Calculated properties

ZnMn₃Te₄ [I4̄2m]; r2SCAN+rVV10; largest atomic magnetic moment: 4.26 Bohr magnetons; saturation magnetisation μ_0M_s: 0.00 T; energetic preference for ferromagnetism over the lowest-lying alternative ordering: -250.3 meV per magnetic atom
CsHgSbS₃ [Cmc2₁]; r2SCAN+rVV10; calculated Eg: 1.67 eV
RaV₂H₆ [Fd3̄m]; a test of r2SCAN's magnetic order (no splitting calculated); HSE06-calculated average altermagnetic (AM) splitting of opposite-spin bands: 0.000 eV
K₂PdBrF₃ [Pmc2₁]; r2SCAN+rVV10; cell volume per atom: 19.5 Å³/atom
orthorhombic BiMnO₃; r2SCAN+U+rVV10; density: 8.61 g cm⁻³; signed distance to the hull of all other phases (positive above): 7 meV/atom [measured: BiMnO3 (perovskite): density = 8.43 g/cm³ (from unit-cell volume)]
Cs₂LiInF₆ [Fm3̄m]; r²SCAN (remark: without LO-TO splitting); top zone-centre optical mode: 455 1/cm
PbCu₂O₄ [I4₁/a]; r2SCANh; net magnetic moment μ: 0.00 μ_B/atom
CrVF5 [C2/c]; r2SCAN+U+rVV10; calculated smallest valence-to-conduction band separation at the same k-point: 1.13 eV
Ni₈O₉ [Immm]; r2SCAN+U; density: 6.32 g cm⁻³; signed distance to the hull of all other phases (positive above): 79 meV/atom; electronic density of states at the Fermi level N(EF): 0.26 per eV per atom
Re3P [C2/m]; PBE; ΔEf: -0.11 eV/atom
AlPO4 [Cmcm]; r²SCAN; density: 3.49 g cm⁻³; signed distance to the hull of all other phases (positive above): 55 meV/atom; cohesive energy Ec: 5.86 eV/atom [measured: AlPO4 (phase not stated): density = 2618 kg/m³ (single crystal)]
MgVReO₇ [R3]; r²SCAN; cell volume per atom: 18.3 Å³/atom
CsGeIO₆ [P312]; PBE; cell volume per atom: 17.5 Å³/atom
Lu₃Cu₃Sb₄ [I4̄3d]; r²SCAN; cell volume per atom: 21.1 Å³/atom
half-Heusler LiZnN; r2SCAN+rVV10; net magnetic moment μ: 0.00 μ_B/atom
BaSrCr2Se4 [Pmmn]; PBE; density: 4.88 g cm⁻³; signed distance to the hull of all other phases (positive above): 99 meV/atom; cohesive energy Ec: 3.94 eV/atom
Mn₄PbSb₃ [P6̄m2]; r²SCAN; ΔEf: -0.14 eV/atom
K₂Li₄O₃ [P4/nmm]; r²SCAN; net magnetic moment μ: 0.00 μ_B/atom
thortveitite (Sc2Si2O7) [C2/m]; PBE; net magnetic moment μ: 0.00 μ_B/atom
Mg₃Bi₂ [R32]; PBE; G-modulus: 15 GPa; E: 37 GPa [measured: Mg3Bi2 (P-3m1): shear modulus = 13.4 GPa (resonant ultrasound spectroscopy), Young's modulus = 36 GPa (by resonant ultrasound spectroscopy)]
K₄LiMg₃H₁₂ [Im3̄m]; r²SCAN; net magnetic moment μ: 0.00 μ_B/atom
Pb₄O(BO₃)(PO₄) [P2₁/c]; r2SCAN+rVV10; density: 7.93 g cm⁻³; signed distance to the hull of all other phases (positive above): -5 meV/atom; cohesive energy Ec: 5.15 eV/atom
ZrFe4P2H [P-4n2]; r²SCAN; density: 6.83 g cm⁻³; cohesive energy Ec: 4.68 eV/atom; electronic density of states at the Fermi level N(EF): 0.453 per eV per atom
CdFe₂SiN₄ [Pmn2₁]; r²SCAN; net magnetic moment μ: 0.00 μ_B/atom